DFT (PBEsol) predicts that RbBeP [P63/mmc] has an E_form of -0.37 eV atom⁻¹.
r²SCAN+D3(BJ) gives Sr₃Al₂As₄ [C2/c] (biaxially strained by +1.5% in the (100) plane) a computed smallest valence-to-conduction band gap at the same k-point of 1.597 eV.
DFT (r2SCAN) predicts that Rh₂PdGa [I4/mmm] has a cell volume per atom of 14.1 Å³ per atom.
DD-RSH-CAM gives BaMg₂P₂ [P3̄m1] a computed band-gap energy of 1.85 eV.
optB88-vdW gives Pt₂AuZn₃ [P4/mmm] a cell volume per atom of 15.0 Å³ per atom.
BEEF-vdW predicts that Sc2HgIn [Fm-3m] has a computed band-gap energy of 0.00 eV.
DFT (PBEsol) gives Hf₂WAl₃ [R3̄m] (+3% strain along the [0001] axis, no transverse cell relaxation) a density of electronic states g(E) within roughly 0.2 eV on either side of the Fermi level of 0.662 states/eV per atom, a strain energy of 12.62 meV/atom and a uniaxial stress (+ tensile, − compressive) of 7.632 GPa.
DFT (r2SCAN) predicts that ditungsten boride (W₂B) [I4/mcm] has a cell volume per atom of 12.3 Å³ per atom. Experiment gives it a volume of 12.26 Å³/atom (diffraction).
DFT (r2SCAN) gives CaBaTi2O6 [Amm2] a modulus of rigidity (Hill average) of 57.75 GPa, a Young's modulus (Voigt–Reuss–Hill average) of 144.9 GPa, a transverse sound velocity v_t of the polycrystalline aggregate of 3.448 km/s and a θ_D from elastic constants of 489.8 K.
hybrid DFT (HSE06) gives Y₂Ir₆B [Fm3̄m] an E_form of -0.79 eV atom⁻¹.
DFT (r2SCAN) gives HfW₄Se₁₀ [P3̄m1] a density of electronic states g(E) within roughly 0.4 eV on either side of the Fermi level of 0.424 states/eV per atom.
GW (G0W0@r²SCAN) gives Cd₂Pb₂SeTe₃ [R3m] (at the lattice parameters of Cd₂Hg₂SeTe₃) a computed band-gap energy of 1.17 eV.